Calculated properties

Q: What does HSE06 give for CuI5NaRb3 (space group Imm2, No. 44)?
A: The calculated band-gap energy is 3.04 eV.

Task: estimate the Stillinger-Weber (force field) result for CdSSe5Zn5 (space group Cm, No. 8) (+3.6% shear strain between [001] and [010]).
Answer: strain energy E_s 2.905 meV/atom and stress in shear 1.117 GPa

Task: estimate the r2SCAN result for BCCs (space group P-6m2, No. 187).
Answer: C33 203.2 GPa, C44 39.33 GPa, Hill-averaged Poisson ratio 0.217, longitudinal sound velocity v_l (polycrystalline) 6.060 km/s, transverse elastic wave velocity in the polycrystal 3.643 km/s and elastic Debye temperature θ_D 484.2 K

Q: What does PBEsol give for NP2W3 (space group R32, No. 155)?
A: The calculated band-gap energy is 0.00 eV.

Q: What does r2SCAN+D3(BJ) give for AuBa2Cu (space group P4/mmm, No. 123)?
A: The enthalpy of formation is -0.29 eV per atom.

Q: What does MS2 give for TaPd2 (space group Immm)?
A: The avg. Fermi velocity v_F is 5.163 10⁵ m/s.

Q: What does r2SCAN give for ordered AgInTe0.5Se1.5 (space group C2, No. 5)?
A: The average volume per atom is 29.5 Å3/atom.

Q: What does PBEsol give for Ba2Ga2Sr (space group P-3m1, No. 164)?
A: The average volume per atom is 36.2 Å3/atom.

Task: estimate the BLYP result for AlCuRhTi (space group F-43m, No. 216).
Answer: average volume per atom 14.8 Å3/atom

Task: estimate the r2SCAN result for Cd4SSeTe2 (space group R-3m) (at 1.5 GPa) (remark: without LO-TO splitting).
Answer: highest optical phonon frequency at Γ 206 cm-1

Q: What does r2SCAN give for CdPbSn2Te4 (space group P2/m, No. 10) (on the lattice of MgPbSn2Te4) (remark: without LO-TO splitting)?
A: The highest optical phonon frequency at Γ is 118 cm-1.

Task: estimate the rVV10 result for S3Se3TiV2 (space group P3m1, No. 156).
Answer: C13 17.20 GPa, C33 47.52 GPa, C44 13.92 GPa, maximum local spin moment 0.997 Bohr magnetons and Hill-averaged Poisson ratio 0.238

Task: estimate the r2SCAN result for BiIn2LaO6 (space group Imm2, No. 44).
Answer: electron effective mass m* 0.88 m0

Q: What does MACE-MPA-0 (machine-learned potential) give for Au2CaGeS2Se2 (space group C2, No. 5)?
A: The lowest q = 0 optical phonon frequency ν_opt (minus sign if imaginary) is 30.75 cm-1.

Task: estimate the r2SCAN result for Al2CO (aluminum monoxycarbide) (space group R-3m, No. 166) (remark: without LO-TO splitting).
Answer: highest optical phonon frequency at Γ 789 cm-1

Q: What does optB88-vdW give for InS2SbSe (space group P21/m, No. 11)?
A: The average volume per atom is 27.5 Å3/atom.

Task: estimate the TPSSh result for AgBS2 (space group I-42d, No. 122).
Answer: calculated band-gap energy 2.74 eV

Q: What does r2SCAN give for ordered Hf0.5Ti0.5Ge2 (space group Amm2, No. 38) (-2.4% biaxial strain in the (001) plane)?
A: The lattice parameter a is 3.620 Å, the unit-cell edge length b is 3.635 Å, the c-axis lattice parameter is 15.02 Å, the mass per unit volume is 8.687 g/cm^3, the average distance from each atom to its closest neighbor is 2.588 Å and the shortest Ti nearest-neighbour distance is 2.644 Å.

Q: What does r2SCAN give for CuPd2Sn4 (space group R-3m, No. 166) (+0.8% biaxial strain in the (10-10) plane) (remark: without LO-TO splitting)?
A: The highest optical phonon frequency at Γ is 206 cm-1.

Task: estimate the r2SCAN result for ZnGeO3 (zinc metagermanate) (space group Amm2, No. 38) (+1.6% uniaxial strain along [010]).
Answer: lattice parameter a 2.999 Å, unit-cell edge length b 5.656 Å, c-axis lattice parameter 8.401 Å, mass per unit volume 4.335 g/cm^3, average distance from each atom to its closest neighbor 1.802 Å and shortest Ge nearest-neighbour distance 1.728 Å

Task: estimate the r2SCAN result for F6FeV (space group Fm-3m, No. 225) (on the lattice of FeNbF6).
Answer: average distance from each atom to its closest neighbor 1.992 Å and ⟨d⟩ from the V site to its 6 NNs 1.990 Å

Q: What does HSE06 give for rock-salt cadmium oxide?
A: The average volume per atom is 13.0 Å3/atom.
Measurements on it find a volume of 12.94 Å³/atom (diffraction).

Task: estimate the HSE06 result for Mo4TaW (space group Cmmm, No. 65) (-3% biaxial strain in the (010) plane) (remark: without LO-TO splitting).
Answer: highest optical phonon frequency at Γ 302 cm-1

Task: estimate the PBEsol+SOC result for Pr2Zn2Al4SiGe (space group Amm2).
Answer: average DOS within approximately ±0.2 eV of the Fermi level 1.597 states/eV per atom, maximum local spin moment 1.978 Bohr magnetons and maximum absolute local orbital moment 1.592 Bohr magnetons

Q: What does r2SCAN give for CdCuO4V (space group Cmcm, No. 63) (remark: doubtful)?
A: The relative permittivity ε_r (electronic contribution, averaged over directions) is 5.833 and the n_avg (long-wavelength limit, mean over directions) is 2.415.

Q: What does PBEsol give for NbP2 (niobium diphosphide) (space group C2/m, No. 12) (+1% biaxial strain in the (001) plane)?
A: The strain energy E_s is 3.088 meV/atom and the direction-averaged in-plane stress σ_ip (positive for tension) is 3.145 GPa.

Q: What does HSEsol give for CaF6InV (space group P312, No. 149)?
A: The B_0 is 33 GPa.

Task: estimate the HSE06+BSE result for O5PTa (space group P4/nmm, No. 129).
Answer: E_b^exc of the direct-exciton ground state 1.299 eV, energy of the lowest optically active exciton 5.154 eV and n(589 nm) with excitonic effects 2.080

Q: What does HSE06 give for ordered InP0.4Sb0.6 (space group R3m, No. 160)?
A: The average volume per atom is 31.2 Å3/atom.

Q: What does HSE06 give for NTi6 (space group P-31m, No. 162) (+1.5% biaxial strain in the (0001) plane, other dimensions held)?
A: The average DOS within approximately ±0.2 eV of the Fermi level is 0.449 states/eV per atom, the strain energy E_s is 7.535 meV/atom and the direction-averaged in-plane stress σ_ip (positive for tension) is 5.151 GPa.

Task: estimate the PBEsol result for C3Hf2V2 (space group I4/mmm, No. 139).
Answer: enthalpy of formation -0.55 eV per atom

Task: estimate the MS2 result for MoGe (space group Pm-3m) (on the lattice of MoSi).
Answer: average DOS within approximately ±0.2 eV of the Fermi level 1.141 states/eV per atom